Calculated properties

lithium rubidium sulfate [No. 216] by vdW-DF2 => shear modulus (Hill average) 18.36 GPa, Young's modulus (Hill average) 48.16 GPa, elastic constant C11 56.87 GPa, elastic constant C12 35.46 GPa, elastic constant C44 26.35 GPa
Ca₄MgTe₅ [No. 71] by SevenNet-l3i5+D3(BJ) (machine-learned potential) => shear modulus (Hill average) 21.13 GPa, Young's modulus (Hill average) 54.34 GPa, highest zone-centre vibration of the computed cell 197.7 cm⁻¹, Poisson's ratio (Hill average) 0.286, longitudinal speed of sound in a polycrystal 3.935 km/s, transverse speed of sound in a polycrystal 2.155 km/s
Cd₂SnPbSb₄ [No. 82] by PBEsol => density of states within about 0.4 eV of the Fermi level 0.148 states/eV per atom, highest zone-centre vibration of the computed cell 172.7 cm⁻¹, energy of mixing from CdSnSb2 and CdPbSb2 in the I-42d structure 0.179 meV/atom
HfZrSnSe₆ [No. 149] by LDA (remark: doubtful: it includes the strain energy of another functional's geometry) => formation energy -0.93 eV/atom
germania [No. 33] by r²SCAN+D3(BJ) => computed smallest direct gap 4.472 eV; vs observed: GeO2 (rutile, P42/mnm): band gap 4.68 eV (10 K, optical absorption)
Hf₂TaV₃N₆ [No. 155] by r²SCAN+SOC => density of states within about 0.4 eV of the Fermi level 0.419 states/eV per atom
Ag₂Cu₂BiSb [No. 115] by r²SCAN => density 9.213 g/cm³, mean distance to the nearest neighbour 2.686 Å, mean distance from Sb to its 4 nearest neighbours 2.654 Å, mean distance from Bi to its 4 nearest neighbours 2.750 Å
GaSnIO6 [P312] by HLE17 => computed band gap 1.13 eV